Simulation summary

Q: What does PET-MAD-S 1.6+D3(BJ) (machine-learned potential) give for C4H6N2O4 (P-1)?
A: The volume is 8.8 Å³/atom.
In experiments on it, the volume is 9.08 Å³/atom (150 K, diffraction).